Computed values

Q: What does r2SCAN give for PtSi3 (space group R-3m)?
A: The E_form is -0.32 eV atom⁻¹.

Q: What does r²SCAN+U give for Si4O7 (space group R-3)?
A: The calculated bandgap is 5.98 eV.

Task: estimate the r²SCAN+rVV10 result for Ba3YN3 (space group P21/c).
Answer: ρ 5.53 g/cm³, decomposition energy ΔEd (compound minus competing phases) 106 meV atom⁻¹ and cohesive energy (E_coh) 4.59 eV atom⁻¹

Q: What does HSE06 give for MgBe3SiB3P3O18 (space group P-6c2)?
A: The calculated bandgap is 7.64 eV.

Task: estimate the r²SCAN+rVV10 result for Sn2BiF (space group P4/nmm).
Answer: ρ 8.11 g/cm³, decomposition energy ΔEd (compound minus competing phases) 255 meV atom⁻¹, cohesive energy (E_coh) 3.25 eV atom⁻¹ and N(EF) 0.45 per eV per atom

Task: estimate the r2SCAN result for Cu5GaO4 (space group R-3m).
Answer: net magnetic moment μ 0.00 μB/atom

Task: estimate the r²SCAN+rVV10 result for HoMnPS (space group P21/m).
Answer: E_form -1.50 eV atom⁻¹

Task: estimate the HSE06 result for LiCa3OsO6 (space group R-3c).
Answer: maximum local magnetic moment 1.39 μ_B, Js 0.00 T and min(E_non-FM) − EFM -28 meV per magnetic atom
In the lab, it shows an ordered moment of 2.2 μB (for Os, neutron powder diffraction).

Task: estimate the r2SCAN result for the (21-30) surface of 2H-barium manganese trioxide (space group P63/mmc).
Answer: surface energy 0.87 J/m2

Q: What does r2SCAN give for Y2MnNi2Ge5 (space group Ibam)?
A: The stabilisation energy of spiral magnetic order with respect to the lowest-energy collinear order is 0.0 meV per magnetic atom, the turn angle per unit length of the magnetic spiral is 0 ° per nm and the departure from collinearity between the closest mutually rotated neighbouring moments in the spiral is 0.00 degrees.

Q: What does r²SCAN+rVV10 give for BiPtO4 (space group P1)?
A: The net magnetic moment μ is 0.00 μB/atom.

Q: What does r²SCAN+rVV10 give for GaGeBi2 (space group P3m1)?
A: The average volume per atom is 30.4 Å³ per atom.

Q: What does r²SCAN+U give for lutetium manganite (space group P63cm)?
A: The compression modulus is 175 GPa.

Q: What does r2SCAN give for BaHfN2 (space group P4/nmm)?
A: The average volume per atom is 17.9 Å³ per atom.

Q: What does a learned potential, at 300 K with vibrations, on a structure that the potential relaxed and DFT didn't give for Ge5Si3O16 (space group Cmmm)?
A: The V(300 K) from an ML potential including phonons is 8.64 Å³ per atom.

Task: estimate the r2SCAN result for Ti2N2S (space group P-3m1).
Answer: average volume per atom 12.1 Å³ per atom

Task: estimate the r2SCAN result for GeVO4 (space group Cmmm).
Answer: average volume per atom 9.5 Å³ per atom

Q: What does r2SCAN give for Ta2Ni8Cu2Zn5Al3 (space group P4mm)?
A: The E_form is -0.34 eV atom⁻¹.

Q: What does r2SCAN give for Y2MgPdO5 (space group P21)?
A: The average volume per atom is 13.3 Å³ per atom.

Task: estimate the r2SCAN result for the (0001) surface of layered perovskite caesium antimony bromide.
Answer: surface energy 0.07 J/m2

Q: What does r2SCAN give for Ag3Cl2F (space group I4/mmm)?
A: The compression modulus is 51 GPa.

Task: estimate the r2SCAN result for In2W2O5 (space group Immm).
Answer: ρ 8.68 g/cm³, decomposition energy ΔEd (compound minus competing phases) 113 meV atom⁻¹, cohesive energy (E_coh) 5.52 eV atom⁻¹ and N(EF) 0.25 per eV per atom

Q: What does r2SCAN give for GaHfN (space group P3m1)?
A: The ρ is 10.11 g/cm³, the decomposition energy ΔEd (compound minus competing phases) is 237 meV atom⁻¹, the cohesive energy (E_coh) is 5.71 eV atom⁻¹ and the N(EF) is 0.24 per eV per atom.

Task: estimate the r²SCAN+rVV10 result for BiCu3O4 (space group P21/c).
Answer: E_form -0.84 eV atom⁻¹

Task: estimate the r2SCAN result for ZrWO4 (space group P-421m).
Answer: net magnetic moment μ 0.00 μB/atom

Q: What does PBEsol+DMFT at 600 K with a fixed double counting give for V2CoRuGeAs (space group P21/m) (double counting: fixed, bands: pbesol, kelvin: 600)?
A: The percentage of magnetic-ion-derived states at the poorer edge of the DMFT gap Eg, reported as 0 if Eg is zero or set by a wide band is 0.00 %.

Q: What does HSE06 give for Sr2PtI2 (space group P-3m1)?
A: The calculated bandgap is 2.15 eV.

Q: What does r2SCAN give for the (210) surface of ScKr2F7 (space group P4mm) (remark: may be polar)?
A: The surface energy is 0.25 J/m2.

Q: What does derived from r²SCAN and from AFQMC on cohesion (with the RPA's size correction) give for GaAlP2 (space group P-4m2)?
A: The volume-normalised AFQMC cohesive energy is 0.198 eV/Å³.

Q: What does r²SCAN+U+rVV10 give for TiW2O7 (space group P1)?
A: The ρ is 6.71 g/cm³ and the decomposition energy ΔEd (compound minus competing phases) is 68 meV atom⁻¹.

Task: estimate the r2SCAN result for RhSbS3 (space group Pnma).
Answer: E_form -0.49 eV atom⁻¹

Q: What does r2SCAN give for body-centered tetragonal indium metal?
A: The net magnetic moment μ is 0.00 μB/atom.